DFT results

TiGe [Pnma], on the lattice of TiSi
functional: r2SCAN+D3(BJ)-ATM
electronic DOS in a window of about ±0.2 eV centered on the Fermi energy: 0.245 states/eV per atom

RhRuZrSc [F-43m]
functional: PBEsol
lowest zone-centre optic mode frequency (negative when imaginary): 170.0 cm^-1

Al3BP3As [Pmm2], -0.75% biaxial strain parallel to (001)
functional: GFN1-xTB (tight binding)
strain energy per atom: 0.795 meV atom⁻¹
direction-averaged in-plane stress σip (positive for tension): -0.914 GPa

CdAg2GeS4 [I-42m]
functional: r2SCAN
V/N: 23.0 Å³ per atom

In2RbKAs2O [Cm], shear strain of +0.75% between the [010] and [100] directions
functional: r2SCAN
calculated smallest direct gap: 1.236 eV

PdAuTi6 [Pm-3]
functional: EAM (force field)
bulk elastic modulus: 110 GPa

W [Pm-3n], +0.5% uniaxial strain along [110]
functional: EAM (force field)
V/N: 15.3 Å³ per atom
experiment: unstrained W (Pm-3n): volume 16.42 Å³/atom (diffraction)

LaNiBi2 [P4/nmm], on the lattice of LaPdBi2
functional: PBEsol
calculated electronic band gap: 0.00 eV

Cs2La2SSe3 [P3m1], -0.75% biaxial strain in the (0001) plane
functional: r2SCAN
lattice parameter a: 4.409 Å
unit-cell parameter c: 16.68 Å
D_calc: 4.803 g/cm^3
avg. NN distance rNN: 3.150 Å
smallest first-neighbour distance of lanthanum: 2.940 Å
largest La–ligand distance in the first coordination shell: 3.034 Å

CsCl-type AlRh, -2% biaxial strain parallel to (110)
functional: r2SCAN
electronic DOS in a window of about ±0.2 eV centered on the Fermi energy: 0.264 states/eV per atom
average vF: 5.780 10⁵ m/s
strain energy per atom: 14.48 meV atom⁻¹
direction-averaged in-plane stress σip (positive for tension): -9.201 GPa

PdNi2S4 [Cmmm]
functional: MS1
V/N: 15.8 Å³ per atom

Pd5Ti3 [P4/mmm], +1.6% biaxial strain parallel to (110), zero out-of-plane strain
functional: PET-MAD-S 1.6 (machine-learned potential)
lowest zone-centre optic mode frequency (negative when imaginary): 56.50 cm^-1

GaAlS2F2 [Pm]
functional: AFQMC
energy of cohesion: 4.307 eV per atom

Ta2WRu [F-43m]
functional: AM05
electronic DOS in a window of about ±0.2 eV centered on the Fermi energy: 0.653 states/eV per atom
average vF: 3.483 10⁵ m/s

PdPtHfY [F-43m]
functional: HSE06
electronic DOS in a window of about ±0.2 eV centered on the Fermi energy: 0.615 states/eV per atom
average vF: 5.743 10⁵ m/s
single-crystal elastic constant C11: 192.2 GPa
single-crystal elastic constant C12: 106.6 GPa
single-crystal elastic constant C44: -240.2 GPa

BaAuNaTeSe [P2]
functional: r2SCAN
D_calc: 5.670 g/cm^3
avg. NN distance rNN: 2.757 Å
lattice parameter a: 7.706 Å
b: 5.181 Å
unit-cell parameter c: 8.601 Å
interaxial angle β in the conventional cell: 105.9 °

PtRbCsH2 [R3m]
functional: SevenNet-l3i5 (machine-learned potential)
remark: doubtful: it relaxed to a cell whose proportions differ from the given one's by over 8%
V/N: 31.8 Å³ per atom

NiHf6Sb2 [P-62m]
functional: PBEsol+DMFT
largest lasting magnetic moment of any d shell in the paramagnetic regime: 0.056 μB
maximum instantaneous local moment of a d shell: 1.079 μB
quasiparticle mass enhancement 1/Z: 1.025

ZrCa6Se2S6 [Fm-3m]
functional: PBEsol
mh* (harmonic average over directions): 0.572 m_e
Voigt–Reuss–Hill shear modulus: 34.30 GPa
isotropic Young's modulus in the Voigt–Reuss–Hill (VRH) scheme: 84.30 GPa
single-crystal elastic constant C11: 114.7 GPa
single-crystal elastic constant C12: 20.40 GPa

ScPrSi [I4/mmm]
functional: PBEsol
electronic DOS in a window of about ±0.2 eV centered on the Fermi energy: 3.346 states/eV per atom
spin polarization P close to the Fermi level: 80.85 %
max. atomic spin moment ms: 2.116 μB

InScGaB2N5 [Cm]
functional: evGW@r2SCAN
calculated smallest direct gap: 2.893 eV

TeSe3O8 [Ama2], -2% uniaxial strain along [010]
functional: r2SCAN+D3(BJ)
largest Se–ligand distance in the first coordination shell: 1.811 Å
mean ε_trans: 0.508 %

CaAl2Si2-type BaCd2As2 [P-3m1], at 1 GPa
functional: LAK
V/N: 28.7 Å³ per atom

KYO2 [P63/mmc]
functional: PBEsol
lowest zone-centre optic mode frequency (negative when imaginary): 54.04 cm^-1
mean high-frequency relative permittivity: 3.632
static refractive index n(0) averaged over directions: 1.906
birefringence (ne − no): -0.147